compound & symmetry & lab value & functional & remark & result \\
\hline
orthorhombic AgAlSnS4 (silver aluminum tin sulfide) & Imma & - & r2SCANh & - & theoretical smallest valence-to-conduction band separation at the same k-point 1.50 eV; crystallographic density D_x 4.41 g/cc; signed distance to the hull of all other phases (positive above) 20 meV per atom \\
orthorhombic LiTlPbO4 (lithium thallium lead oxide) & Imma & - & HSE06 & - & theoretical smallest valence-to-conduction band separation at the same k-point 2.04 eV; theoretical SOC-corrected band gap 2.03 eV; crystallographic density D_x 8.05 g/cc; signed distance to the hull of all other phases (positive above) 18 meV per atom \\
monoclinic B3 Cd4 Nd1 O10 & Cm & - & HSE06 & 4f levels left out & theoretical smallest valence-to-conduction band separation at the same k-point 3.85 eV \\
YCoO3 & Pnma & - & HSE06 & - & theoretical smallest valence-to-conduction band separation at the same k-point 3.20 eV \\
trigonal Mg1 O8 Ra1 Si2 Sr2 & P-3m1 & - & HSE06 & - & theoretical smallest valence-to-conduction band separation at the same k-point 6.66 eV \\
pyroxene-type BiGaO3 & - & - & HSE06 & - & theoretical smallest valence-to-conduction band separation at the same k-point 3.17 eV; theoretical SOC-corrected band gap 2.91 eV \\
RbEr2Cu3S5 & Cmcm & - & r2SCAN & 4f levels left out & theoretical smallest valence-to-conduction band separation at the same k-point 1.80 eV \\
ScRhTe & F-43m & - & HSE06 & - & theoretical smallest valence-to-conduction band separation at the same k-point 1.07 eV \\
triclinic MnC6H2O4N2·2H2O & P-1 & - & HSE06 & - & theoretical smallest valence-to-conduction band separation at the same k-point 2.42 eV \\
In5As3Se3 & Cm & - & HSE06 & - & theoretical smallest valence-to-conduction band separation at the same k-point 0.99 eV \\
rhombohedral B36 Be3 C1 Si9 & R3m & - & r2SCAN & - & theoretical smallest valence-to-conduction band separation at the same k-point 1.83 eV \\
Ca4Ru6O19 & I23 & - & r2SCAN & - & theoretical smallest valence-to-conduction band separation at the same k-point 0.62 eV \\
tetragonal iron(II) fluoride & P42/mnm & density = 4.28 g/cm³ (rutile) & HSEsol & - & theoretical smallest valence-to-conduction band separation at the same k-point 3.67 eV; crystallographic density D_x 4.38 g/cc; signed distance to the hull of all other phases (positive above) -174 meV per atom \\
rhombohedral In2 Se1 Te1 & R3m & - & HSEsol & - & theoretical smallest valence-to-conduction band separation at the same k-point 0.82 eV; theoretical SOC-corrected band gap 0.73 eV; crystallographic density D_x 5.61 g/cc; signed distance to the hull of all other phases (positive above) 19 meV per atom \\
weberite-type La3TaO7 & - & band gap = 4.6 eV (orthorhombic weberite) & HSE06 & - & theoretical smallest valence-to-conduction band separation at the same k-point 5.13 eV \\
Bi2Te3 & R-3m & smallest direct gap = 0.18 eV, band gap = 0.15 eV (tellurobismuthite), density = 7.85 g/cm³ (rhombohedral) & HSE06+D3 & - & theoretical smallest valence-to-conduction band separation at the same k-point 0.63 eV; theoretical SOC-corrected band gap 0.17 eV; crystallographic density D_x 8.21 g/cc; signed distance to the hull of all other phases (positive above) -59 meV per atom \\
epsilon-indium sulfide & - & In2S3 (I41/amd): density = 4.63 g/cm³; In2S3 (beta, tetragonal, I41/amd): band gap = 2.0 eV (single crystal, optical absorption); In2S3 (β, I41/amd): smallest direct gap = 2.03 eV (300 K, optical) & HSEsol & - & theoretical smallest valence-to-conduction band separation at the same k-point 1.81 eV; theoretical SOC-corrected band gap 1.55 eV; crystallographic density D_x 5.02 g/cc; signed distance to the hull of all other phases (positive above) 19 meV per atom \\
monoclinic NaLa2TaO6 (sodium lanthanum tantalum oxide) & P21/c & - & HSE06 & - & theoretical smallest valence-to-conduction band separation at the same k-point 5.85 eV \\
Sr2V3O9 & Cc & - & HSE06 & - & theoretical smallest valence-to-conduction band separation at the same k-point 3.15 eV \\
monoclinic Cd2 P3 Sb1 Sn2 & C2 & - & HSE06 & - & theoretical smallest valence-to-conduction band separation at the same k-point 0.75 eV \\
monoclinic CuCdAlS3 (copper cadmium aluminum sulfide) & Cm & - & HSE06 & - & theoretical smallest valence-to-conduction band separation at the same k-point 1.94 eV; theoretical SOC-corrected band gap 1.92 eV; crystallographic density D_x 3.99 g/cc; signed distance to the hull of all other phases (positive above) 30 meV per atom \\
Sc2MoO6 & P42/mnm & - & r2SCANh & - & theoretical smallest valence-to-conduction band separation at the same k-point 2.93 eV; crystallographic density D_x 4.49 g/cc; signed distance to the hull of all other phases (positive above) 56 meV per atom \\
monoclinic YCu2ScTe4 (yttrium copper scandium telluride) & P2/m & - & HSE06 & - & theoretical smallest valence-to-conduction band separation at the same k-point 1.21 eV; theoretical SOC-corrected band gap 0.59 eV \\
orthorhombic BaLaCuTe3 (barium lanthanum copper telluride) & Pnma & - & HSE06 & - & theoretical smallest valence-to-conduction band separation at the same k-point 1.42 eV \\
tetragonal Cd1 S1 Se4 Zn4 & I-4 & - & HSE06 & - & theoretical smallest valence-to-conduction band separation at the same k-point 2.32 eV \\
tetragonal La2ReO5 (lanthanum rhenium oxide) & I4/m & - & HSE06 & - & theoretical smallest valence-to-conduction band separation at the same k-point 2.18 eV; theoretical SOC-corrected band gap 2.02 eV; crystallographic density D_x 7.55 g/cc; signed distance to the hull of all other phases (positive above) -45 meV per atom \\
ilmenite sodium bismuthate & - & - & HSE06 & - & theoretical smallest valence-to-conduction band separation at the same k-point 2.78 eV \\
monoclinic CdZn2S3 (cadmium zinc sulfide) & Cc & - & HSE06 & - & theoretical smallest valence-to-conduction band separation at the same k-point 2.82 eV \\
tetragonal Zn2AuAlS4 (zinc gold aluminum sulfide) & I-42m & - & HSE06 & - & theoretical smallest valence-to-conduction band separation at the same k-point 2.49 eV; theoretical SOC-corrected band gap 2.42 eV; crystallographic density D_x 4.91 g/cc; signed distance to the hull of all other phases (positive above) 67 meV per atom \\
CuNiF6 & R-3 & - & HSE06 & - & theoretical smallest valence-to-conduction band separation at the same k-point 1.61 eV \\
orthorhombic Ba2TiS4 (barium titanium sulfide) & Pnma & - & HSE06 & - & theoretical smallest valence-to-conduction band separation at the same k-point 2.98 eV \\
monoclinic nitrosyl chloride & P21/m & - & HSE06 & - & theoretical smallest valence-to-conduction band separation at the same k-point 2.86 eV \\